Simulation summary

DFT (r2SCAN) predicts that VMo [Cmm2] (on the lattice of NbMo) has a theoretical band gap of 0.0 eV. DFT (r2SCAN) predicts that Pd₂V [Cmcm] (lattice fixed to that of VCu₂) has a density of states within about 0.2 eV of the Fermi level of 0.868 states/eV per atom. DFT (r2SCAN) gives Sr₂Li₃NaS₄ [Cm] an energy of formation of -1.8 eV per atom. DFT (LDA) predicts that BaSe₂Te [Cc] (remark: doubtful: it relaxed to a cell whose proportions differ from the given one's by over 8%) has a mean electron mass of 0.52 electron masses. DFT (LDA) gives AlSnGe2C3N [Pm] a volume of 12 Å³ per atom. DFT (r2SCAN) predicts that AlBN₂ [R3m] (under uniaxial strain of +0.8% in the [0001] direction) has a lattice constant a of 2.849 Å, a lattice constant c of 14.08 Å, a density of 3.312 g/cm³, a mean distance to the nearest neighbour of 1.647 Å, a shortest distance from Al to its first shell of neighbours of 1.803 Å and a longest distance from Al to its first shell of neighbours of 1.885 Å. r2SCAN+SOC predicts that AlTiSc₂C [P4/mmm] has an energy of formation of -0.7 eV per atom. DFT (r2SCAN) predicts that Al₂ZnCuY [I4mm] has a volume of 18 Å³ per atom. hybrid DFT (HSE06) gives PbCoNb [F4̄3m] (lattice fixed to that of NbIrPb) a net moment of 0.0 μB per atom. PBEsol+U+SOC gives rutile niobium dioxide [P4₂/mnm] (lattice fixed to that of MoO₂) a density of states within about 0.2 eV of the Fermi level of 0.784 states/eV per atom. DFT (r2SCAN) gives AlGa₃AsSb₃ [Pmm2] (+2.4% biaxial (100) strain at constant perpendicular cell length) a theoretical band gap of 0.2 eV. DFT (r2SCAN) gives monoclinic Cu2SiS3 [Cc] a lowest optical phonon at the zone centre (negative if imaginary) of 70.13 cm⁻¹, a mean electronic relative permittivity of 7.895 and a long-wavelength refractive index (mean over directions) of 2.810. DFT (r2SCAN) predicts that WNbCSi [Pmm2] has a volume of 14 Å³ per atom. DFT (LDA) predicts that ZrHf₃O₈ [P1] (remark: doubtful: it includes the strain energy of another functional's geometry) has an energy of formation of -4.0 eV per atom. DFT (LDA) gives Mo₂NbHf [Fm3̄m] a density of states within about 0.2 eV of the Fermi level of 1.044 states/eV per atom and a mean Fermi velocity of 5.647 10⁵ m/s. HSEsol predicts that HgTe [F-43m] (+1% uniaxial strain along [111]) has an energy relative to the unstrained cell of 0.527 meV/atom and a uniaxial stress, positive in tension of 0.598 GPa. DFT (PBEsol) predicts that stannite silver zinc tin sulfide has an elastic constant C44 of 26.15 GPa, a Poisson's ratio (Hill average) of 0.370, a longitudinal speed of sound in a polycrystal of 4.306 km/s, a transverse speed of sound in a polycrystal of 1.957 km/s and an elastic Debye temperature of 233.6 K. SevenNet-l3i5 (machine-learned potential) predicts that PdHfMg [P4/nmm] has a lowest optical phonon at the zone centre (negative if imaginary) of 65.08 cm⁻¹. DFT (PBEsol) gives CSi₃ [P6̄m2] ((0001)-plane biaxial strain: +2.25%) a density of states within about 0.2 eV of the Fermi level of 0.164 states/eV per atom, an energy relative to the unstrained cell of 5.853 meV/atom and a mean in-plane stress, positive in tension of 3.246 GPa. PET-OMat-S (machine-learned potential) gives GaPdNb₆ [Pm3̄] a bulk modulus of 155 GPa. DFT (PBEsol) predicts that β-ErH2 [Fm-3m] has a density of states within about 0.2 eV of the Fermi level of 2.343 states/eV per atom, a mean Fermi velocity of 0.516 10⁵ m/s, a spin polarisation near the Fermi level of -90.17 % and a largest spin moment on one atom of 2.499 μB. In experiments on ErH2 (Fm-3m), the ordered moment is 2.75 μB (powder, for Er, 166Er Mössbauer hyperfine field). DFT (r2SCAN) gives NiCoB₂ [Amm2] (P = 12 GPa) an electron-phonon coupling constant λ of 0.337 and an electrons' mean free path at 300 K of 6.872 nm. hybrid DFT (HSE06) predicts that HfBi₂CaO₆ [R3] (P = 6 GPa) has a theoretical smallest direct gap of 4.287 eV. r2SCAN+D3(BJ)-ATM predicts that ZnCu₂SiS₂Se₂ [Fmm2] has a volume of 19 Å³ per atom. hybrid DFT (HSE06) gives CoAu₂Sr₂O₂S₂ [I4/mmm] (remark: doubtful) an energy of formation of -1.4 eV per atom. DFT (r2SCAN) predicts that Ge₃P₄ [Fd3̄m] has a density of states within about 0.4 eV of the Fermi level of 0.459 states/eV per atom. hybrid DFT (HSE06) predicts that Ni₄CaO₈ [R3̄m] (remark: doubtful) has a theoretical band gap of 1.7 eV. hybrid DFT (HSE06) predicts that Al₃GaN₄ [Amm2] (under uniaxial strain of -1% in the [100] direction) has a theoretical smallest direct gap of 4.479 eV. Experimentally, Al0.75Ga0.25N (alloy, wurtzite, P63mc) has a band gap of 5.25 eV (film, 300 K, deep-UV photoluminescence). DFT (LDA) gives Au₂TiHf [P4mm] ((001)-plane biaxial strain: -0.75%) a density of states within about 0.2 eV of the Fermi level of 0.532 states/eV per atom, a mean Fermi velocity of 4.363 10⁵ m/s, an energy relative to the unstrained cell of 1.171 meV/atom and a mean in-plane stress, positive in tension of -1.571 GPa. HSE06+D3(BJ) gives Hf₃S₂SeTe₃ [R3] ((0001)-plane biaxial strain: -1%) a volume of 25 Å³ per atom. DFT (r2SCAN) predicts that InRb₂CsBr₄ [P2/m] (+3.6% uniaxial deformation along [010], cell otherwise fixed) has a lowest optical phonon at the zone centre (negative if imaginary) of -29.12 cm⁻¹, a mean electronic relative permittivity of 2.838 and a long-wavelength refractive index (mean over directions) of 1.685. DFT (PBEsol) gives Cu₄PtAg [F4̄3m] a lowest optical phonon at the zone centre (negative if imaginary) of 69.50 cm⁻¹, an electron-phonon coupling constant λ of 0.274 and an electrons' mean free path at 300 K of 12.80 nm.